Simulation summary

formula	symmetry	system	method	remark	result	experiment
Pt$_2$Pd$_2$Mg	Immm, #71	fixed Pt$_2$Pd$_2$Zn cell	r²SCAN	-	near-Fermi-level density of states (DOS, window half-width ≈ 0.2 eV) 0.861 states/eV per atom	-
GaB4As5	Cm	-	PBEsol	-	lowest ω$_{opt}$(Γ) (< 0 if imaginary) 76.64 1/cm	-
ZrGa$_2$	P6/mmm, #191	[0001]–[11$\bar{2}$0] shear strain: +3%	PBEsol	-	lowest ω$_{opt}$(Γ) (< 0 if imaginary) 19.09 1/cm	-
Ti$_2$NbFe$_2$Pd	I4/mmm, #139	-	LDA	doubtful: it includes the strain energy of another functional's geometry	ΔE$_{mix}$ vs. P4/mmm Ti$_3$Fe$_2$Pd and P4/mmm Nb$_3$Fe$_2$Pd -28.60 meV atom⁻¹	-
silica	C222$_1$, #20	-	evGW0@r2SCAN	-	calculated minimum direct energy gap 9.343 eV	SiO2 (P42/mnm): optical gap 8.75 eV (single crystal, 290 K, optical absorption threshold)
Cd3 S1 Se1 Te1	P3m1	-	PET-OMat-S (machine-learned potential)	-	lowest ω$_{opt}$(Γ) (< 0 if imaginary) 25.08 1/cm; isotropic average of the lattice thermal conductivity tensor at room temperature 3.983 W m⁻¹ K⁻¹; κ$_L$ (⊥ c, 300 K) 4.144 W m⁻¹ K⁻¹; lattice contribution to the c-axis thermal conductivity at room temperature 3.662 W m⁻¹ K⁻¹; average κ$_L$ at room temperature (isotopically pure) 4.029 W m⁻¹ K⁻¹	-
CrCuSe$_4$	P2/m, #10	fixed CrAuSe$_4$ cell	PBEsol+SOC	-	near-Fermi-level density of states (DOS, window half-width ≈ 0.4 eV) 0.364 states/eV per atom; highest spin magnetic moment among all atomic sites 2.834 Bohr magnetons; maximum magnitude of the site-projected orbital moment 0.017 Bohr magnetons	-
Co$_4$P$_4$SeS$_3$	R3, #146	-	HLE16	doubtful	effective mass of electrons 3.10 mₑ	-